Simulation summary

r2SCAN gives NiCo<sub>3</sub> in P6<sub>3</sub>/mmc a second-highest principal plasma energy divided by the highest of 0.95, a flat-surface solar absorptance of 31 %, a visible light transmittance of a film 10 nm thick of 12 %, a plasmonic figure of merit −ε′/ε″ at 633 nm of 0.34, a reflectance R at λ = 633 nm of 70 % and a difference in reflectivity between polarization directions at a wavelength of 633 nm of 0 points.
r²SCANh gives AlTi2O5 in Cmcm a magnetization M of 0.00 Bohr magnetons per atom.
r²SCAN+rVV10 gives D8m Mo<sub>5</sub>Si<sub>3</sub> a V/N of 14.1 Å3/atom. In the lab, Mo5Si3 (I4/mcm) shows a volume of 14.17 Å³/atom (diffraction).
Boltzmann equation in r²SCAN+rVV10 gives SrMgCl4 in I41/a a fractional contribution of intermode tunnelling to κ<sub>ph</sub> at T = 300 K from the phonon Boltzmann equation in r2SCAN of 22.00 %, a lattice thermal conductivity anisotropy κ<sub>max</sub>/κ<sub>min</sub> at 300 K (dispersion-corrected r2SCAN) of 1.13, a lowest directional κ<sub>L</sub> at 300 K (r2SCAN+vdW) of 1.14 W/mK, a mean fractional phonon linewidth ⟨Γ/ω⟩ at T = 300 K from vdW-corrected r²SCAN of 4.3 % and a directionally averaged lattice thermal conductivity κ<sub>L</sub> at 300 K from the r2SCAN phonon BTE of 1.23 W/mK.
HSE06, with r²SCAN's spin-orbit correction predicts that Cu<sub>2</sub>BaO<sub>2</sub> in I4<sub>1</sub>/amd has a theoretical photodiode E<sub>g</sub> of 2.55 eV.
r2SCAN gives ordered Mg<sub>0.25</sub>Cd<sub>0.75</sub>Se(102) in I-42m a valence band maximum below the vacuum level of 6.11 eV.
HSE06 gives SrBi2O6 in P-31m a maximum directional lattice thermal conductivity κ<sub>lat</sub> at T = 300 K (BTE with HSE06 force constants) of 7.65 W/mK.
r2SCAN gives Pt<sub>2</sub>HfMg in Fm-3m an elastic shear modulus of 46 GPa and a Young's modulus (Y) of 127 GPa.
r2SCAN predicts that wurtzite BeTe in P63mc has a V/N of 22.6 Å3/atom.
r2SCAN predicts that trigonal SrGe<sub>2</sub> has a r2SCAN product λ⟨ω²⟩ of EPC constant and mean square phonon frequency of 43 meV² and a logarithmically averaged phonon energy ħω_log of 11.9 meV.
Meep, on r²SCAN predicts that TaZrO<sub>4</sub> in P2<sub>1</sub>/c has a wire-grid polarizer extinction ratio at 365 nm of 0.2 dB and a transmission of the wire grid at 365 nm of 96 %.
r2SCAN predicts that MgCe<sub>4</sub>N<sub>5</sub> in I4/m has a K<sub>0</sub> of 110 GPa.
Boltzmann equation in r²SCAN+U, with La's mass set to 88.9 gives TiNiLa<sub>2</sub>O<sub>6</sub> in P2<sub>1</sub>/c (temperature: 300, grain: 50, mass of: La, mass: 88.9) (remark: without scattering by spins) a κ<sub>ph</sub> along b (300 K, Peierls–Boltzmann equation, r²SCAN+U, mass substitution on one element) of 4.05 W/mK, a κ<sub>ph</sub> ∥ c (300 K, phonon BTE, r2SCAN+U, mass of one atomic species changed) of 4.70 W/mK and a mean LTC at 300 K and 50 nm grain size from BTE calculations in r2SCAN with a Hubbard U correction after changing one element's atomic mass of 2.56 W/mK.
DD-RSH-CAM with spin-orbit coupling predicts that Mg2CdZn2Te5 in C2 has a theoretical VBM–CBM gap of 2.76 eV.
r2SCAN predicts that ordered MgSnAs<sub>1.5</sub>P<sub>0.5</sub> in C2 has a κ<sub>lat</sub> along the a axis at 300 K from the phonon Boltzmann equation in r2SCAN of 13.81 W/mK, a lattice contribution to the thermal conductivity along b at 300 K (Boltzmann transport, r2SCAN meta-GGA) of 12.34 W/mK, a c-axis lattice thermal conductivity at 300 K from the Boltzmann transport equation with r2SCAN of 11.85 W/mK, a phonon mean-free-path at a normalised accumulated thermal conductivity of 0.5 at 300 K (Peierls–Boltzmann equation, r²SCAN) of 215.2 nm, an isotopically pure average lattice thermal conductivity at 300 K (r2SCAN, BTE) of 13.03 W/mK and a Γ<sub>4ph</sub>/Γ<sub>total</sub> of heat-carrying phonons at 300 K (r2SCAN, BTE) of 8.6 %.
Boltzmann equation in r²SCAN predicts that BeCu<sub>2</sub>GeS<sub>4</sub> in I-42m has a κ<sub>L</sub> anisotropy (max/min) at 300 K from the r²SCAN phonon BTE of 1.09, a 300 K lattice thermal conductivity (LTC) in the lowest-κ direction from r2SCAN Boltzmann transport calculations of 8.74 W/mK, a mean relative phonon linewidth at 300 K (r2SCAN) of 2.1 % and a directionally averaged lattice thermal conductivity κ<sub>L</sub> at 300 K from the r2SCAN phonon BTE of 9.28 W/mK.